orthorhombic Bi<sub>2</sub>SiO<sub>5</sub> (Cmc2<sub>1</sub>, #36) by HSE06 -> computed band gap 4.06 eV
rubidium barium oxide (Rb<sub>2</sub>BaO<sub>2</sub>) (P2<sub>1</sub>/c, #14) by PBE0 -> high-frequency relative permittivity 3.00, frequency of the softest optical mode at the Brillouin-zone center 18 cm^-1, maximum zone-center phonon frequency with LO-TO splitting 449 cm^-1
ilmenite-type MgSnO<sub>3</sub> by r2SCANh (remark: without LO-TO splitting) -> highest phonon wavenumber at q = 0 (without LO–TO splitting) 655 cm^-1
copper tin tungsten selenide (Cu<sub>6</sub>SnWSe<sub>8</sub>) (F-43m, #216) by r2SCAN -> magnetization M 0.00 μB/atom
chalcopyrite ZnSiAs2 (I-42d) by HSE06 -> κ<sub>L</sub> along a at room temperature (HSE06, BTE) 21.18 W/m·K, HSE06 phonon thermal conductivity in the b direction at room temperature from Boltzmann transport theory 21.18 W/m·K, c-axis κ<sub>l</sub> at room temperature obtained by solving the BTE at the HSE06 level 20.76 W/m·K, phonon mean free path at which the normalized cumulative κ<sub>L</sub> reaches 0.5 (BTE with HSE06, T = 300 K) 268.2 nm, average lattice thermal conductivity without isotope scattering at room temperature from the Boltzmann transport equation using HSE06 21.84 W/m·K, Γ<sub>4ph</sub>/Γ<sub>total</sub> of heat-carrying phonons (HSE06, 300 K) 9.3 %; vs measured: thermal conductivity = 14 W/(m K) (298 K), thermal conductivity = 14 W/(m K) (300 K)
intermetallic TiNb<sub>4</sub>In (Cmmm, #65) by r2SCAN -> enthalpy of formation -0.10 eV atom⁻¹
nickel palladium silicide (Ni<sub>3</sub>PdSi<sub>4</sub>) (P2<sub>1</sub>/m, #11) by r2SCAN -> mean atomic volume 12.7 Å³/atom
lanthanum manganese silicide (LaMnSi) (P4/nmm, #129) by r2SCAN, with independent particles -> k (film, λ = 365 nm) 2.20, film refractive index at 365 nm 2.35